Calculated properties

BaMnO3 (space group P63mc) by r²SCAN => volume per atom 13.6 Å^3/atom; vs observed: BaMnO3 (P63/mmc): volume = 13.54 Å³/atom (diffraction)
EuMnO3 (space group Pnma) by DFT-LDA => volume per atom 10.3 Å^3/atom; vs observed: volume = 11.67 Å³/atom (diffraction)
alpha-Sr3(PO4)2 by r2SCANh => volume per atom 12.7 Å^3/atom; vs observed: volume = 12.76 Å³/atom (300 K, diffraction)
LuFe2O4 (space group R-3m) by GGA-PBEsol => volume per atom 11.8 Å^3/atom; vs observed: volume = 12.34 Å³/atom (diffraction)
CaMgSi (space group Pnma) by DFT-LDA => volume per atom 21.5 Å^3/atom; vs observed: volume = 22.93 Å³/atom (296 K, diffraction)
BaB6 (space group Pm-3m) by revPBE+D3 => volume per atom 10.8 Å^3/atom; vs observed: volume = 11.11 Å³/atom (diffraction)
RbH2PO4 (space group I-42d) by vdW-DF3-opt2 => volume per atom 12.8 Å^3/atom; vs observed: RbH2PO4 (Fdd2): volume = 13.04 Å³/atom (diffraction)
Ba3Cr2O8 (space group R-3m) by r2SCAN0 => volume per atom 15.5 Å^3/atom; vs observed: volume = 15.74 Å³/atom (diffraction)
L21 Ni2NbSn by LAK => volume per atom 15.3 Å^3/atom; vs observed: volume = 14.58 Å³/atom (diffraction)
blythite (Mn5Si3O12) by r²SCAN => volume per atom 10.3 Å^3/atom; vs observed: volume = 10.40 Å³/atom (diffraction)
NaYbP2S6 (space group P-1) by vdW-DF-cx => volume per atom 21.7 Å^3/atom
D022 TiAl3 by HSE06+D3 => volume per atom 14.9 Å^3/atom
CdSiP2 chalcopyrite by B3LYP => volume per atom 22.1 Å^3/atom
MoOCl2 (space group C2/m) by HSE06+D3 => volume per atom 18.6 Å^3/atom
ZrCl4 (space group P2/c) by r2SCANh => volume per atom 29.6 Å^3/atom; vs observed: volume = 27.82 Å³/atom (diffraction)
NaAsS2 (space group P21/c) by rev-vdW-DF2 => volume per atom 23.1 Å^3/atom; vs observed: volume = 23.00 Å³/atom (diffraction)
KH3Se2O6 (space group Pbcn) by revTPSS => volume per atom 14.7 Å^3/atom
BaY2ZnO5 (space group Pnma) by GGA-PBE => volume per atom 14.1 Å^3/atom; vs observed: volume = 13.81 Å³/atom (diffraction)
ZnSc2S4 (space group Fd-3m) by GGA-PBE => volume per atom 20.9 Å^3/atom
2H-MoSe2 by PBE+D3 => volume per atom 19.7 Å^3/atom
β-RuP4 (space group P-1) by AM05 => volume per atom 15.2 Å^3/atom; vs observed: volume = 15.44 Å³/atom (diffraction)
Zn4Si2O7(OH)2·H2O (space group Imm2) by vdW-DF-cx => volume per atom 11.6 Å^3/atom; vs observed: volume = 11.46 Å³/atom (70 K, diffraction)
senarmontite (Sb2O3) by MACE-MPA-0 (a learned potential that was trained on PBE), at its own relaxed structure and not DFT's => volume per atom 20.0 Å^3/atom; vs observed: volume = 17.34 Å³/atom (diffraction)
La3CuGeSe7 (space group P63) by vdW-DF-cx => volume per atom 25.0 Å^3/atom; vs observed: volume = 25.46 Å³/atom (diffraction)
Sc3CrO6 (space group R-3) by PBE+U => volume per atom 11.6 Å^3/atom
tongbaite (Cr3C2) by PBE0 => volume per atom 9.2 Å^3/atom; vs observed: volume = 9.02 Å³/atom (diffraction)
tetragonal WSi2 (space group I4/mmm) by r²SCAN => volume per atom 13.4 Å^3/atom; vs observed: volume = 13.48 Å³/atom (diffraction)
L21 Ni2VSn by r²SCAN => volume per atom 13.6 Å^3/atom; vs observed: volume = 13.74 Å³/atom (diffraction)
CrB-type NbB by HSE06+D3 => volume per atom 10.9 Å^3/atom; vs observed: volume = 11.39 Å³/atom (diffraction)
C15 SmRh2 by vdW-DF2 => volume per atom 19.9 Å^3/atom; vs observed: volume = 17.86 Å³/atom (diffraction)
Heusler Pd2ZrAl (space group Fm-3m) by B3LYP => volume per atom 17.1 Å^3/atom
orthorhombic SiP by HSE06+D3 => volume per atom 19.3 Å^3/atom; vs observed: volume = 20.64 Å³/atom (293 K, diffraction)